Simulation summary

* SnSiNi₆Ge₄ (space group No. 191): PBEsol density 7.761 g/cm³, mean distance to the nearest neighbour 2.433 Å, lattice constant a 5.015 Å, lattice constant c 7.755 Å, mean distance from the Ni site to its 10 nearest neighbours 2.472 Å
* RuNi2Cu5 (space group C2/m): AM05 (remark: doubtful: the smearing may have much effect on the result) density of states within about 0.2 eV of the Fermi level 1.139 states/eV per atom, spin polarisation near the Fermi level -11.66 %, largest spin moment on one atom 0.379 μB
* Au₄InGaAl₂S₈ (space group No. 38): LDA (remark: doubtful: it includes the strain energy of another functional's geometry) formation energy -0.5 eV per atom
* Pt₃O₈ (space group No. 148), +2% biaxial strain in the (0001) plane, other dimensions held: PBEsol density of states within about 0.4 eV of the Fermi level 0.678 states/eV per atom, energy relative to the unstrained cell 6.928 meV/atom, mean in-plane stress, positive in tension 5.350 GPa
* C6H8N10O10 (space group P-1), -0.5% biaxial strain in the (001) plane: PET-OMAD-S+D3(BJ) (machine-learned potential) volume 10 Å³ per atom [expt.: unstrained C6H8N10O10 (P-1): volume 10.11 Å³/atom (173 K, diffraction)]
* Ga₂InPAs₂ (space group No. 156), -3% biaxial strain in the (0001) plane: PBEsol volume 23 Å³ per atom
* BaCuPTe₄ (space group No. 82): PBEsol lowest optical phonon at the zone centre (negative if imaginary) 24.39 cm⁻¹
* Ta₃Mn₈Zn (space group No. 156): rev-vdW-DF2 net magnetic moment 0.0 μB per atom
* CdZnTe₂ (space group No. 115): HSEsol calculated smallest direct gap 1.587 eV, median energy of the optical transitions 4.917 eV
* VCo7 (space group P-6m2): SevenNet-l3i5 (machine-learned potential) bulk modulus 161 GPa
* Sc5Pb3 (space group P63/mcm): PBEsol volume 24 Å³ per atom [expt.: volume 23.90 Å³/atom (diffraction)]
* LuAuSi (space group No. 187), +1.5% uniaxial strain along [0001]: PBEsol density of states within about 0.2 eV of the Fermi level 0.248 states/eV per atom, energy relative to the unstrained cell 1.484 meV/atom, uniaxial stress, positive in tension 1.661 GPa